First-principles data

When TaMoCuAl5 (P4/mmm, tetragonal) (-3% equibiaxial strain in (001)) is calculated with DFT (PBEsol), the density of states within about 0.2 eV of the Fermi energy is 0.303 states/eV per atom, the E_strain is 31.60 meV/atom and the avg. in-plane stress (+ = tension) is -12.12 GPa.
When Ni4GeSi3 (R3, rhombohedral) is calculated with DFT (PBE), the density of states within about 0.2 eV of the Fermi energy is 0.338 states/eV per atom.
When Mn5FeSn2 (Amm2, orthorhombic) (+2.4% biaxial strain in (010), no Poisson relaxation) is calculated with DFT-LDA, the density of states within about 0.2 eV of the Fermi energy is 1.314 states/eV per atom, the spin polarization near the Fermi level is -8.87 % and the largest on-site spin moment is 2.569 Bohr magnetons.
When L10 iron palladium is calculated with DFT (PBEsol), the density of states within about 0.2 eV of the Fermi energy is 0.632 states/eV per atom, the spin polarization near the Fermi level is -57.60 %, the G_Hill is 90.78 GPa, the modulus of elasticity (Hill average) is 236.0 GPa, the largest on-site spin moment is 2.869 Bohr magnetons and the E − E(CuPt-type) is -76.02 meV/atom. In the lab, it shows an ordered moment of 3.01 μB (for Fe, extrapolated from room temperature to 0 K, by neutron diffraction).
When NiAs-type cobalt monoarsenide is calculated with r2SCAN+rVV10, the density of states within about 0.2 eV of the Fermi energy is 0.591 states/eV per atom and the avg. Fermi velocity vF is 5.109 10⁵ m/s.
When AgAl3 (P4/mmm, tetragonal) (-2% equibiaxial strain in (001)) is calculated with DFT (PBEsol) (remark: doubtful), the density of states within about 0.2 eV of the Fermi energy is 0.343 states/eV per atom, the avg. Fermi velocity vF is 9.874 10⁵ m/s and the E_strain is 7.950 meV/atom.
When HfSiCSn (R3m, rhombohedral) (pressure: 3 GPa) is calculated with DFT (PBE), the density of states within about 0.2 eV of the Fermi energy is 0.400 states/eV per atom.
When Mn6GaSn (P-6m2) (no spin) is calculated with vdW-DF, the density of states within about 0.2 eV of the Fermi energy is 2.178 states/eV per atom.
When KRhIn (F-43m, cubic) is calculated with DFT (PBE), the density of states within about 0.2 eV of the Fermi energy is 0.563 states/eV per atom and the avg. Fermi velocity vF is 4.333 10⁵ m/s.
When WMo (C2/m) is calculated with DFT (PBEsol), the density of states within about 0.2 eV of the Fermi energy is 0.541 states/eV per atom.
When LiMg2Ge (Fm-3m, cubic) (at the lattice parameters of LiAg2Ge) is calculated with r2SCAN meta-GGA, the density of states within about 0.2 eV of the Fermi energy is 0.411 states/eV per atom and the avg. Fermi velocity vF is 8.146 10⁵ m/s.
When In (Im-3m) is calculated with r2SCAN meta-GGA, the density of states within about 0.2 eV of the Fermi energy is 0.437 states/eV per atom, the avg. Fermi velocity vF is 15.84 10⁵ m/s, the single-crystal elastic constant C11 is 40.52 GPa, the single-crystal elastic constant C12 is 45.41 GPa and the single-crystal elastic constant C44 is 6.67 GPa.
We ran optB88-vdW on Mg3Au (P6_3/mmc, hexagonal) and found that its density of states within about 0.2 eV of the Fermi energy is 0.268 states/eV per atom.
We ran rSCAN on romarchite (tin(II) oxide) (-0.8% equibiaxial strain in (001)) and found that its density of states within about 0.2 eV of the Fermi energy is 0.032 states/eV per atom.
We ran DFT-LDA on rhombohedral elemental antimony (R-3m, rhombohedral) (uniaxial strain ∥ [11-20]: +0.5%) (remark: doubtful) and found that its density of states within about 0.2 eV of the Fermi energy is 0.061 states/eV per atom.
When trichromium silicide (Pm-3n, cubic) (-2.4% equibiaxial strain in (111)) is calculated with DFT (PBEsol), the density of states within about 0.2 eV of the Fermi energy is 0.687 states/eV per atom.
When TaVO4 (Cmmm, orthorhombic) is calculated with DFT (PBE), the density of states within about 0.2 eV of the Fermi energy is 0.508 states/eV per atom and the spin polarization near the Fermi level is 95.05 %.
We ran revPBE on titanium(III) nitride (-1.5% equibiaxial strain in (001)) and found that its density of states within about 0.2 eV of the Fermi energy is 0.421 states/eV per atom, its avg. Fermi velocity vF is 7.055 10⁵ m/s, its E_strain is 9.048 meV/atom and its avg. in-plane stress (+ = tension) is -10.42 GPa.
When TiVO4 (Cmmm) (+1.5% biaxial strain in the (100) plane) is calculated with DFT (PBE), the density of states within about 0.2 eV of the Fermi energy is 0.526 states/eV per atom, the spin polarization near the Fermi level is 99.88 %, the largest on-site spin moment is 0.961 Bohr magnetons, the E_strain is 7.381 meV/atom and the avg. in-plane stress (+ = tension) is 7.670 GPa.
When ReVS4 (P-6m2) is calculated with LDA (VWN), the density of states within about 0.2 eV of the Fermi energy is 0.872 states/eV per atom.
When WMo7 (P2/m, monoclinic) (-1.2% equibiaxial strain in (100)) is calculated with DFT (PBE), the density of states within about 0.2 eV of the Fermi energy is 0.620 states/eV per atom.
When antiperovskite Co3SnC (Pm-3m) (-2.4% biaxial strain in the (001) plane) is calculated with WC, the density of states within about 0.2 eV of the Fermi energy is 0.847 states/eV per atom, the spin polarization near the Fermi level is 1.64 %, the largest on-site spin moment is 0.550 Bohr magnetons, the E_strain is 17.84 meV/atom and the avg. in-plane stress (+ = tension) is -10.81 GPa.
We ran revPBE on Ta2Nb2C2TeS (Pmm2, orthorhombic) and found that its density of states within about 0.2 eV of the Fermi energy is 0.395 states/eV per atom.
When FeCo6Pt (P4/mmm, tetragonal) (-1.5% equibiaxial strain in (110)) is calculated with DFT (PBEsol), the density of states within about 0.2 eV of the Fermi energy is 1.176 states/eV per atom, the spin polarization near the Fermi level is -58.60 %, the largest on-site spin moment is 2.502 Bohr magnetons, the E_strain is 7.911 meV/atom and the avg. in-plane stress (+ = tension) is -7.110 GPa.
When MnFePtNi (Pmmm, orthorhombic) (+1.6% equibiaxial strain in (010)) is calculated with DFT (PBE), the density of states within about 0.2 eV of the Fermi energy is 1.065 states/eV per atom, the avg. Fermi velocity vF is 2.951 10⁵ m/s, the spin polarization near the Fermi level is -42.12 %, the largest on-site spin moment is 3.228 Bohr magnetons, the E_strain is 3.444 meV/atom and the avg. in-plane stress (+ = tension) is 2.628 GPa.
We ran DFT (PBE) on Pd4Au3Ag (C2/m) (+3% biaxial strain in the (100) plane, other dimensions held) and found that its density of states within about 0.2 eV of the Fermi energy is 0.631 states/eV per atom and its avg. in-plane stress (+ = tension) is 7.962 GPa.
When a sheet of HfNbSe4 (+0.5% uniaxial strain in its plane, at right angles to a shortest lattice vector) is calculated with WC (remark: doubtful), the density of states within about 0.2 eV of the Fermi energy is 0.435 states/eV per atom.
When TaCu (P4/mmm, tetragonal) is calculated with DFT (PBE), the density of states within about 0.2 eV of the Fermi energy is 0.894 states/eV per atom, the G_Hill is 53.86 GPa, the modulus of elasticity (Hill average) is 146.6 GPa, the single-crystal elastic constant C11 is 234.9 GPa, the single-crystal elastic constant C12 is 160.0 GPa and the single-crystal elastic constant C13 is 140.1 GPa.
When PbTiO2Te (I4mm) (at 10 GPa) is calculated with PBE+SOC, the density of states within about 0.2 eV of the Fermi energy is 0.298 states/eV per atom.
We ran SCAN on HfNb2CN2 (P3m1, trigonal) and found that its density of states within about 0.2 eV of the Fermi energy is 0.391 states/eV per atom.
We ran r2SCAN meta-GGA on MnFePt2Ni4 (Pmmm, orthorhombic) and found that its density of states within about 0.2 eV of the Fermi energy is 0.438 states/eV per atom, its spin polarization near the Fermi level is -31.62 % and its largest on-site spin moment is 3.835 Bohr magnetons.
When TiMoN2 (P63/mmc) (on the lattice of WMoN2) is calculated with DFT (PBEsol), the density of states within about 0.2 eV of the Fermi energy is 0.363 states/eV per atom.